Simulation summary

Task: estimate the PBEsol result for Li$_{2}$Sr in #227.
Answer: lattice parameter a 9.100 angstrom

Q: What does MACE-MPA-0 (machine-learned potential) give for ordered CaZn$_{0.5}$Cd$_{0.5}$O$_{2}$ in #111?
A: The volume is 16.3 A^3/atom.

Task: estimate the PBEsol result for the (11$\bar{2}$0) surface plane of Al$_{2}$NbRu$_{4}$Ti in #166 (6.4-Å-thick slab).
Answer: mean NN distance 2.554 angstrom, film thickness (nucleus to nucleus) 4.497 angstrom and minimum atomic pair distance r$_{min}$ 2.510 angstrom

Task: estimate the SevenNet-l3i5+D3(BJ) (machine-learned potential) result for the (100) surface plane of ordered Mg$_{0.5}$Zn$_{0.5}$F$_{2}$ in #65 (6.7-Å-thick slab).
Answer: surface energy 0.61 J/m²

Task: estimate the PBE result for a (001) film of In (about 12 Å thick, with Fe for the outermost In) (remark: doubtful).
Answer: DOS near E$_{F}$ (about ±0.2 eV) 0.849 states/eV per atom

Task: estimate the MACE-MPA-0 (machine-learned potential) result for orthorhombic PdSn.
Answer: volume 19.9 A^3/atom
In the lab, it shows a volume of 18.74 Å³/atom (diffraction).

Q: What does r2SCAN+rVV10 give for the (11$\bar{2}$0) surface plane of AgAl$_{2}$Ni in #166 (4.2-Å-thick slab) (remark: doubtful: it includes the strain energy of another functional's geometry)?
A: The surface energy is 1.67 J/m².

Q: What does HSEsol give for HgNPSn in #156?
A: The calculated band-gap energy is 0.00 eV.

Task: estimate the HSE06 result for ordered Cd$_{0.5}$Zn$_{0.25}$Hg$_{0.25}$Se in #7.
Answer: calculated band-gap energy 1.05 eV

Q: What does r2SCAN+D3(BJ) give for a freestanding sheet of ordered In$_{0.5}$Ga$_{0.5}$S in #186 (2L)?
A: The mean NN distance is 2.429 angstrom, the thickness t measured between outermost atomic centres is 12.91 angstrom and the average interlayer spacing is 8.023 angstrom.

Task: estimate the PBE result for a neutral oxygen interstitial defect in zirconium mononitride in #194 (calculated in a cell of 36 atoms).
Answer: DOS near E$_{F}$ (about ±0.4 eV) 0.269 states/eV per atom

Q: What does PBEsol give for Mo$_{3}$Ni$_{2}$ in #12?
A: The DOS near E$_{F}$ (about ±0.4 eV) is 0.658 states/eV per atom.

Q: What does PBEsol give for the (100) surface plane of CuO$_{2}$Sn in #129 (5.7-Å-thick slab)?
A: The surface energy is 0.55 J/m².

Q: What does HSE06@PBE give for the (11-20) surface of Ga3P2As in P3m1 (3.9 Å film)?
A: The calculated band-gap energy is 2.45 eV.

Q: What does r2SCAN+D4 give for a freestanding sheet of β-gallium monosulfide in #194 (4L)?
A: The IP is 5.92 eV.
Measurements on GaS (P63/mmc) find an ionisation energy of 6.5 eV (ultraviolet photoemission in ultrahigh vacuum).

Q: What does PBEsol give for a neutral nitrogen vacancy (site 1 of 4) in ordered Si$_{0.5}$Ge$_{1.5}$N$_{2}$O in #1 (calculated in a cell of 30 atoms) (remark: doubtful)?
A: The net spin magnetic moment per cell is 1 μB.

Q: What does PBEsol give for the (11$\bar{2}$0) surface plane of ordered ZnS$_{0.6}$Se$_{0.4}$ in #160 (3.9-Å-thick slab)?
A: The mean NN distance is 2.276 angstrom, the film thickness (nucleus to nucleus) is 2.518 angstrom and the minimum atomic pair distance r$_{min}$ is 2.234 angstrom.

Task: estimate the PBEsol+SOC result for the (11$\bar{2}$0) surface plane of ordered Ta$_{0.5}$Nb$_{0.5}$C in #187 (5.5-Å-thick slab).
Answer: calculated band-gap energy 0.00 eV

Task: estimate the r2SCAN result for a hafnium substitutional on scandium in C$_{2}$ScTi in #166 (25% Hf doping).
Answer: DOS near E$_{F}$ (about ±0.4 eV) 0.336 states/eV per atom

Q: What does PBEsol give for Sc substituting for Y in YH3O3 in P63 (1 in 4)?
A: The lattice parameter a is 6.220 angstrom, the unit-cell parameter c is 3.398 angstrom, the average of the 12 shortest interatomic distances from the doping site is 2.367 angstrom and the ΔV/V (per-atom volumes) is -2.082 %.

Task: estimate the PET-OMat-S (machine-learned potential) result for ordered Hf$_{0.5}$Ti$_{0.5}$Ge$_{0.5}$Si$_{1.5}$ in #5.
Answer: volume 15.7 A^3/atom

Q: What does r2SCAN give for Li$_{2}$O$_{6}$Si$_{2}$Zn in #3?
A: The orientationally averaged effective hole mass (harmonic average) is 2.337 m_0.

Q: What does PBEsol give for GeNiPtSi in #31?
A: The lattice parameter a is 3.536 angstrom, the b-axis length is 5.437 angstrom, the unit-cell parameter c is 5.886 angstrom, the ρ is 10.40 g/cm^3, the mean NN distance is 2.369 angstrom and the minimum atomic pair distance r$_{min}$ is 2.334 angstrom.

Task: estimate the PBEsol result for a neutral Sb interstitial in zinc-blende InSb in F-43m (32-atom cell, Sb-rich) (remark: doubtful: it includes the strain energy of another functional's geometry).
Answer: energy of formation 2.76 eV

Task: estimate the SevenNet-l3i5 (machine-learned potential) result for LaLuO$_{7}$Zr$_{2}$ in #74.
Answer: bulk modulus B$_{0}$ 160 GPa

Task: estimate the r2SCAN result for Fe$_{2}$Lu in #227.
Answer: DOS near E$_{F}$ (about ±0.4 eV) 0.727 states/eV per atom, near-E$_{F}$ spin polarization -35.40 % and highest spin magnetic moment among all atomic sites 2.311 μB
When it is measured, the ordered moment is 1.7 μB (C15 cubic Laves, for Fe, neutron diffraction).

Q: What does PBEsol give for C$_{4}$KLa in #5?
A: The lattice parameter a is 6.931 angstrom, the b-axis length is 4.887 angstrom and the unit-cell parameter c is 7.461 angstrom.

Q: What does vdW-DF give for a bismuth substitutional on selenium in HfSeTe in #156 (1 in every 9 substituted)?
A: The DOS near E$_{F}$ (about ±0.4 eV) is 0.269 states/eV per atom.

Q: What does PBEsol give for the (110) surface plane of S$_{4}$SnTi in #74 (5.0-Å-thick slab)?
A: The E$_{vac}$ − E$_{CBM}$ is 5.31 eV.

Task: estimate the PET-MAD-S 1.6 (machine-learned potential) result for AgNaSc$_{2}$Se$_{3}$Te in #47.
Answer: Debye temperature Θ$_{D}$ from the average sound velocity 319.6 K

Task: estimate the HSE03 result for the (100) surface plane of tetragonal strontium titanium oxide (5.6-Å-thick slab).
Answer: calculated direct band gap 4.412 eV
In experiments on bulk SrTiO3 (perovskite, I4/mcm), the band gap is 3.26 eV (single crystal, 3 K, optical absorption).

Task: estimate the LDA result for a sheet of NdLaBr4 in C2/m (1 layer).
Answer: total magnetic moment per atom 0.68 μB per atom